Simulation summary

[GGA-PBEsol] AuZn2Al6 in P-62m (remark: without LO-TO splitting): highest optical phonon frequency at Γ = 309 cm-1
[HSE06] In3Al2GaSb6 in C2/m: lowest ω_opt(Γ) (< 0 if imaginary) = 45.56 cm-1
[LDA] orthorhombic nickel monogermanide in Pnma, ε_[001] = -2%, uniaxial: V/N = 13 Å^3/atom [measured: unstrained NiGe (Pnma): volume = 13.40 Å³/atom (diffraction)]
[rVV10] Fe2Ga2S5 in P-3m1 (remark: not the ground state): V/N = 19 Å^3/atom
[LDA] HfYB4 in Pmmm: V/N = 10 Å^3/atom
[r2SCAN+SOC] Mg2CuPt3Zn6 in Imm2: D(E) averaged from about 0.4 eV below to about 0.4 eV above EF = 0.312 states/eV per atom, formation energy referenced to the P6/mmm phases of MgPt2Zn3 and MgCu2Zn3 = -19.45 meV per atom
[mBEEF] Zn2Ni3In in R-3m (remark: doubtful: it includes the strain energy of another functional's geometry): formation enthalpy = 0.1 eV/atom
[r²SCAN] strontium carbonate in Imm2: conduction-band effective mass = 0.60 m_0
[HSE06] PbSnS2 in C2/m: formation enthalpy = -0.5 eV/atom
[LDA] AgAu4Sn in F-43m: D(E) averaged from about 0.2 eV below to about 0.2 eV above EF = 0.575 states/eV per atom
[LDA] ZnSc2O in R3m: D(E) averaged from about 0.2 eV below to about 0.2 eV above EF = 0.786 states/eV per atom, Fermi velocity averaged over the Fermi surface = 2.292 10⁵ m/s
[HSE06] TaZrMo2P4 in Pmm2, using the TaNbMo2P4 cell parameters: D(E) averaged from about 0.2 eV below to about 0.2 eV above EF = 0.245 states/eV per atom
[GGA-PBEsol] Cs2SrZn2Se4 in C2/m: bulk modulus = 25 GPa
[HSE06] BeCd6SeTe6 in R3m: conduction-band effective mass = 0.13 m_0
[PET-OMat-S (machine-learned potential)] Cs2SeCl4Br2 in I4/mmm, -3% isotropic strain within the (001) plane: strain-induced change in total energy = 3.460 meV per atom, average in-plane stress (tensile positive) = -0.574 GPa
[PBEsol+DMFT] MoZn2Al in P4/mmm: largest local d moment surviving at long times in the paramagnet = 0.286 μB, maximum equal-time d-shell moment = 1.704 μB, quasiparticle mass renormalization = 1.213
[LC-ωPBE] SnGe3Se3Te in Pm, -1.6% isotropic strain within the (001) plane: calculated electronic band gap = 4.1 eV
[HSE06] Ni3In2Te2 in R-3m: calculated electronic band gap = 0.0 eV
[vdW-DF2] Zr3PdZn2 in P4/mmm: V/N = 20 Å^3/atom
[r²SCAN] Sr2Ga2Al2TeS7 in Cm: lattice parameter along the a axis = 10.86 Å, b = 10.65 Å, c lattice constant = 6.042 Å, calculated density = 3.425 g/cm3, mean NN distance = 2.410 Å, lattice angle β of the conventional cell = 90.60 degrees
[r²SCAN] lithium aluminum disulfide in P6_3/mmc: conduction-band effective mass = 0.51 m_0
[r2SCAN-L] NbCoCuAl in F-43m: V/N = 13 Å^3/atom
[r²SCAN] Ru5Ni in P-6m2: calculated density = 11.92 g/cm3, mean NN distance = 2.588 Å, lattice parameter along the a axis = 2.689 Å, c lattice constant = 12.54 Å, Ni-site bond length averaged over the 12 nearest neighbours = 2.624 Å
[HSE06] Ba2TlTaO6 in Fm-3m: V/N = 15 Å^3/atom
[r²SCAN] SnGe5 in P3m1, external pressure of 1.5 GPa: V/N = 24 Å^3/atom
[GGA-PBEsol] Ca3Zn2Ga in P4/mmm: elastic modulus C33 = 64.34 GPa, elastic modulus C44 = 39.15 GPa, νH = 0.220, polycrystalline longitudinal sound velocity = 4.453 km/s, isotropic aggregate VS = 2.669 km/s, Debye temperature from elastic wave velocities = 306.6 K
[PBEsol0] Rh4As4SeS3 in Cm (remark: doubtful): calculated electronic band gap = 1.3 eV
[r2SCAN+D3(BJ)] 1T-hafnium(IV) selenide in P-3m1, shear strain of +2.4% between the [1-100] and [11-20] directions (remark: without LO-TO splitting): highest optical phonon frequency at Γ = 223 cm-1
[GGA-PBEsol] CdAl4O7 in C2/c: V/N = 12 Å^3/atom
[HSE06] SnCd2SSe2 in P3m1: calculated electronic band gap = 0.3 eV
[GGA-PBEsol] CuPS3 in P4_2/mnm, external pressure of 6 GPa (remark: without LO-TO splitting): highest optical phonon frequency at Γ = 579 cm-1
[GGA-PBEsol] Ti3CuAl2 in Pm: calculated electronic band gap = 0.0 eV